Computed values

At the DFT-PBEsol level, half-Heusler TiNiGe in F-43m shows a volume per atom of 14.6 A^3/atom.

At the DFT-PBEsol level, orthorhombic Nb₄CP₃ in Pmmm, orthorhombic shows a volume per atom of 14.7 A^3/atom.

According to DFT-PBEsol, orthorhombic IrCo₃ in Cmmm, orthorhombic (+1.5% biaxial strain in the (001) plane) has a volume per atom of 11.7 A^3/atom.

Measurements on unstrained Nb2O5 (C2/c) find a volume of 11.91 Å³/atom (diffraction). According to DFT-r2SCAN, Nb2O5 in Pbam (-1.5% biaxial strain in the (001) plane) has a volume per atom of 16.6 A^3/atom.